In experiments on Mn2CoGe (F-43m), a = 5.8 Å (polycrystal, powder XRD).
Q: What does r2SCAN give for Mn<sub>2</sub>CoGe (#216)?
A: The a-axis length is 5.947 Å.

Task: estimate the r2SCAN result for ZrCuGa (#216).
Answer: a-axis length 5.956 Å

Q: What does r2SCAN give for Zr substituting for V in Zn3V2O8 (Cmce) (1 in 4)?
A: The a-axis length is 6.076 Å, the b is 11.78 Å, the c is 8.328 Å, the average bond length at the dopant site (4 nearest neighbors) is 1.980 Å and the ΔV<sub>atom</sub>/V<sub>atom</sub> is 3.564 %.

Task: estimate the r2SCAN result for Sb substituting for Nb (site 1 of 2) in ZrNb2VN4 (Pmm2) (25% Sb).
Answer: a-axis length 3.005 Å, b 5.597 Å, c 5.176 Å, average bond length at the dopant site (6 nearest neighbors) 2.412 Å and ΔV<sub>atom</sub>/V<sub>atom</sub> 3.532 %

Task: estimate the r2SCAN result for a Sb<sub>Ge</sub> center (next to 4 Sn) in SnGe<sub>2</sub> (#119) (substituted fraction x = 1/20).
Answer: a-axis length 4.266 Å, c 18.08 Å, average bond length at the dopant site (4 nearest neighbors) 2.830 Å and ΔV<sub>atom</sub>/V<sub>atom</sub> 2.369 %

Q: What does r2SCAN give for Cd substituting for Zn (site 4 of 4) in Zn6SSe5 (R3) (1 in 24)?
A: The a-axis length is 6.895 Å, the c is 19.61 Å, the average bond length at the dopant site (4 nearest neighbors) is 2.607 Å and the ΔV<sub>atom</sub>/V<sub>atom</sub> is 1.021 %.

Task: estimate the r2SCAN result for HgZn4Te5 (R3m).
Answer: a-axis length 4.382 Å, c 53.90 Å, calculated density 6.115 g/cc, mean nearest-neighbor separation 2.662 Å and minimum interatomic distance 2.638 Å

Task: estimate the r2SCAN+rVV10 result for a Sb<sub>Te</sub> center in MoSeTe (#186) (with 25% antimony).
Answer: a-axis length 3.396 Å, c 13.68 Å, average bond length at the dopant site (3 nearest neighbors) 2.861 Å and ΔV<sub>atom</sub>/V<sub>atom</sub> -1.235 %